PtCuAl in Imma, at 5 GPa
functional: EAM (force field)
remark: doubtful: it relaxed to a cell whose proportions differ from the given one's by over 8%
cell volume per atom: 13.2 Å³ per atom

PbZn$_{2}$O$_{3}$ in Immm, #71
functional: DFT-LDA
cell volume per atom: 12.1 Å³ per atom

Ir$_{3}$RuO$_{8}$ in Immm, #71, under uniaxial strain of +1% in the [100] direction
functional: r²SCAN
cell volume per atom: 10.6 Å³ per atom

Y$_{3}$ScO$_{6}$ in R3, #146
functional: r²SCAN+D3(BJ)-ATM
cell volume per atom: 13.7 Å³ per atom

rock-salt cerium(III) nitride
functional: r²SCAN
cell volume per atom: 16.0 Å³ per atom
lab value: volume = 15.73 Å³/atom (diffraction)

caesium hexafluorocobaltate(IV) (Cs$_{2}$CoF$_{6}$) in Fm-3m, #225
functional: r²SCAN
cell volume per atom: 19.6 Å³ per atom
lab value: volume = 19.68 Å³/atom (diffraction)

Pb3Si in Pmma
functional: GGA-PBEsol
cell volume per atom: 35.1 Å³ per atom

In6S2OSe6 in Imm2
functional: HSE
cell volume per atom: 29.0 Å³ per atom

BaCaSr$_{2}$Zn$_{2}$Bi$_{4}$ in Cm, #8, (001)-plane biaxial strain: +1.5%
functional: GGA-PBEsol
cell volume per atom: 33.0 Å³ per atom

Ga$_{4}$PAsSb$_{2}$ in Amm2, #38
functional: r²SCAN
cell volume per atom: 25.0 Å³ per atom

Hf2CS MAX phase in P63/mmc
functional: PET-OMAD-S (machine-learned potential)
cell volume per atom: 14.5 Å³ per atom

Li$_{14}$Mn$_{2}$O$_{9}$ in P-3, #147, (0001)-plane biaxial strain: +1%
functional: r²SCAN
cell volume per atom: 9.4 Å³ per atom